First-principles data

- Ba3SrTa2O9 (space group P63/m): r²SCAN length of lattice vector a 6.084 Å, c-axis lattice parameter 15.46 Å; vs experiment: a = 6.078, c = 15.336 Å (diffraction)